Computed values

Task: estimate the r2SCAN+rVV10 result for the Ba-Ca-Cd-Bi compound Ba4CaCdBi4 [I222].
Answer: density 6.26 g/cm³, energy above competing phases 25 meV/atom and cohesive energy 3.30 eV/atom

Q: What does r2SCAN+U give for Ca5Fe3O8 [F222]?
A: The volume is 12.4 Å³ per atom.

Task: estimate the HSEsol result for rubidium tetrafluoroaurate [I4/mcm].
Answer: volume 18.8 Å³ per atom
In the lab, it shows a volume of 18.86 Å³/atom (diffraction).

Task: estimate the r2SCAN meta-GGA result for sodium thioantimonate [Pban].
Answer: calculated least direct gap 1.45 eV

Task: estimate the r2SCAN+U+rVV10 result for BaMn2O4 [Pbcm].
Answer: volume 13.1 Å³ per atom

Q: What does r2SCAN+U give for Ba3Fe2O7 [I4/mmm]?
A: The volume is 14.0 Å³ per atom.

Task: estimate the r2SCAN meta-GGA result for Mg3Ru [P4/mmm].
Answer: volume 18.0 Å³ per atom

Q: What does r2SCAN+U give for Cd2NiO2(BO3) [Pbam]?
A: The net magnetic moment is 0.00 μB per atom.